Q: What does HSE06 hybrid DFT give for the lithium hafnium iridium germanide LiHfIrGe [F-43m] (+3% shear strain between [001] and [110])?
A: The calculated direct gap E$_{g}$,dir is 2.120 eV.

Q: What does TM give for Pb$_{4}$S$_{2}$SeTe [C2/m]?
A: The calculated direct gap E$_{g}$,dir is 0.575 eV.

Q: What does DD-PBE0 give for anatase titania (-0.75% uniaxial strain along [100])?
A: The calculated direct gap E$_{g}$,dir is 3.954 eV.
Measurements on unstrained TiO2 (anatase, I41/amd) find a smallest direct gap of 3.5 eV.

Q: What does HSE06 hybrid DFT give for the cesium lithium silver fluoride Cs$_{2}$LiAg$_{3}$F$_{6}$ [C2] (on the lattice of Cs2Na3LiF6)?
A: The calculated direct gap E$_{g}$,dir is 3.420 eV.

Q: What does r2SCANh give for LiSe2 [P21/c]?
A: The calculated direct gap E$_{g}$,dir is 1.084 eV.

Q: What does DSH+SOC give for Cd4SSeTe2 [R3m] (+0.5% biaxial strain in the (0001) plane)?
A: The calculated direct gap E$_{g}$,dir is 0.927 eV.

Q: What does RS-DDH give for CdBeSSe [Pmm2]?
A: The calculated direct gap E$_{g}$,dir is 2.614 eV.

Task: estimate the HSE06 hybrid DFT result for the mercury silver iodide HgAg$_{2}$I$_{4}$ [I-42m].
Answer: calculated direct gap E$_{g}$,dir 2.341 eV
Measurements on HgAg2I4 (I-4) find a band gap of 2.45 eV (nanostructure, diffuse reflectance).

Q: What does GW (G0W0@r2SCAN) give for Al$_{2}$In$_{2}$P$_{3}$Sb [R3m] (+2% biaxial strain in the (11-20) plane, other dimensions held)?
A: The calculated direct gap E$_{g}$,dir is 1.001 eV.

Q: What does HSE06 hybrid DFT give for Al$_{3}$BP$_{4}$ [Pmm2]?
A: The calculated direct gap E$_{g}$,dir is 1.706 eV.

Q: What does DD-RSH-CAM+SOC give for Hg$_{2}$Cd$_{3}$S$_{4}$Se [R3m]?
A: The calculated direct gap E$_{g}$,dir is 1.153 eV.

Task: estimate the evGW0@r2SCAN result for Ga$_{2}$BP$_{3}$ [P3m1] (+2.4% uniaxial strain along [0001]).
Answer: calculated direct gap E$_{g}$,dir 1.916 eV

Task: estimate the DD-r2SCANH result for HgZn3S4 [P-43m].
Answer: calculated direct gap E$_{g}$,dir 2.612 eV

Task: estimate the rSCAN result for SiF3 [Fm-3m].
Answer: calculated direct gap E$_{g}$,dir 4.967 eV

Q: What does DFT-LDA give for Be$_{2}$Mg$_{2}$SSe$_{3}$ [P3m1]?
A: The calculated direct gap E$_{g}$,dir is 2.715 eV.

Task: estimate the DFT (PBEsol) result for the indium gallium phosphide In$_{3}$Ga$_{4}$P$_{7}$ [R3m].
Answer: calculated direct gap E$_{g}$,dir 0.757 eV